Compound  Symmetry  System  Functional  Calculated band-gap energy [eV]  observed
defect chalcopyrite manganese gallium sulfide  -  +1.5% equibiaxial strain in (001)  DD-r2SCANH  3.65  unstrained MnGa2S4 (I-4): band gap 3.47 eV (single crystal, in the basal plane, spectroscopic ellipsometry)
ordered W0.75Mo0.25C  #187  -  HISS  0.00  -
Sn4MgSeTe4  #107  -  AM05  0.00  -
SnCo2Y  #139  keeping the YRh2Sn lattice  HSE  0.00  -